formula & symmetry & system & measured & method & result \\
\hline
MgCd & Pmma & (111) surface & - & r²SCAN & surface energy σ 0.67 J m⁻² \\
ZnFeO$_5$P & #9 & - & - & r²SCAN+U & maximum on-site magnetic moment 3.92 μ_B; saturation magnetization 0.00 T; min(E$_{non}$-FM) − E$_{FM}$ -112 meV per magnetic atom \\
gamma-Ca2SiO4 & Pnma & - & formation enthalpy = -539 kcal/mol (γ, single crystal, 298 K) & r²SCAN+rVV10 & formation energy -3.37 eV atom⁻¹ \\
Bi2Sb2S3 & R-3m & - & - & optB86b-vdW & atomic volume 27.4 Å3/atom \\
PbAl2Sb2O7 & R32 & - & - & r²SCAN & bulk elastic modulus 67 GPa \\
Cu6Hg3As4S12 & R3 & - & density = 5.5 g/cm³ (aktashite, experimental density) & HSE06 & calculated minimum direct band gap 1.30 eV; density 5.33 g/cm^3; ΔE vs. competing phases -5 meV per atom \\
HfFe3Co8Ga4 & R-3m & - & - & r²SCAN & bulk elastic modulus 193 GPa \\
BaCaZr2O6 (barium calcium zirconium oxide) & Imm2, No. 44 & - & - & r²SCAN & formation energy -3.55 eV atom⁻¹ \\
olivine-type MnCaGeO$_4$ & - & - & - & PBEsol+DMFT at 600 K & share of the density of states projected onto magnetic ions at the poorer gap edge in dynamical mean-field theory (0 if there is no gap or a wide band sets it) 0.00 %; average long-lived magnetic moment of the Mn atoms from DMFT 4.87 μ_B \\
Al4As3P & P-43m & - & - & diffusion Monte Carlo on cohesion (with LDA's fixed nodes) & E$_{coh}$ (DMC) 3.93 eV atom⁻¹ \\
rock-salt ScSb & Fm-3m & - & - & PBEsol & net spin moment 0.00 μ_B/atom \\
Sr2Fe2Si2C & C2/m & - & - & r²SCAN & atomic volume 18.8 Å3/atom \\
Si$_2$BP & #9 & - & - & r²SCAN+rVV10 & net spin moment 0.00 μ_B/atom \\
Mn5V4O12 & C2/c & - & - & r²SCAN+U & shear modulus G 56 GPa; Young's modulus E 151 GPa \\
HfCu4Si2 & P42/mnm & (110) surface & - & r²SCAN & surface energy σ 1.83 J m⁻² \\
monoclinic NaSbS$_2$ & - & - & NaSbS2 (P-1): volume = 23.95 Å³/atom (diffraction) & the RPA on the volume (on PBEsol's orbitals) & V$_0$ (RPA) 23.61 Å3/atom \\